DFT results

Sn$_{2}$GeO$_{6}$ [No. 150] by HSE06 hybrid DFT => calculated electronic band gap 3.46 eV
Pd4S [P-421c], (102) surface by r2SCAN meta-GGA => work function φ 4.98 eV
CsYSe$_{2}$ [No. 166] by r2SCAN+rVV10 => magnetic moment 0.00 μB/atom
Li$_{2}$BaGeS$_{4}$ [No. 121] by PBE0 => calculated min. direct gap 3.96 eV, mass density 3.25 g/cm3 [experiment: band gap 3.66 eV (powder), density 3.303 g/cm³ (tetragonal, X-ray density)]